Computed values

HfN [P6$_3$/mmc] by r²SCAN (remark: doubtful) → mean Fermi velocity 6.934 10⁵ m/s
IrPtSi [F$\bar{4}$3m] by MACE-MPA-0 (machine-learned potential) → volume 17.0 Å³ per atom
CoPd [C2/m] by r²SCAN → density of states within about 0.2 eV of the Fermi level 0.859 states/eV per atom, mean Fermi velocity 3.401 10⁵ m/s, spin polarisation near the Fermi level -71.95 %, largest spin moment on one atom 2.189 μB [lab value: CoPd (phase not stated): ordered moment 2 μB (for Co, neutron diffraction)]
B20 CoSi [P2$_1$3], -1% uniaxial strain along [001] by GFN1-xTB (tight binding) → energy relative to the unstrained cell 0.889 meV/atom, uniaxial stress, positive in tension -2.523 GPa
InSbSeTe$_2$, two-dimensional structure by revTPSS (remark: doubtful) → electron affinity 4.35 eV
AlLu$_2$O$_6$Sc [I4/m] by PBE+rVV10L (remark: doubtful) → hole mass (harmonic mean over directions) 1.293 m_e
Ni4MnCu3 [I4/mmm], +1% biaxial strain in the (001) plane by MACE-MPA-0 (machine-learned potential) → volume 11.8 Å³ per atom
Fe$_2$O$_5$Ti [Cmc2$_1$], +1.5% uniaxial strain along [100] by GGA-PBE → hole mass (harmonic mean over directions) 1.501 m_e, largest spin moment on one atom 3.870 μB, energy relative to the unstrained cell 1.146 meV/atom, uniaxial stress, positive in tension 2.176 GPa
As$_2$In$_3$P [Pmm2] by MACE-MPA-0 (machine-learned potential) → lowest optical phonon at the zone centre (negative if imaginary) 38.70 cm⁻¹
ISSb [Pnma], started as Pna21 by PBE+D3(BJ) → density 5.395 g/cm³, mean distance to the nearest neighbour 2.711 Å, lattice constant a 8.433 Å, lattice constant b 4.056 Å, lattice constant c 10.10 Å, shortest distance from Sb to another atom 2.507 Å [lab value: density 5.33 g/cm³ (308 K, X-ray), a = 8.533, b = 4.104, c = 10.142 Å (powder, 300 K, synchrotron XRD, on the paper's own axes)]
O$_4$RhSr$_2$ [I4/mmm] by r²SCAN → net moment 0.16 μB per atom
NbS$_8$Ta$_2$V [Pmmm] by PBE+U → calculated band gap 0.00 eV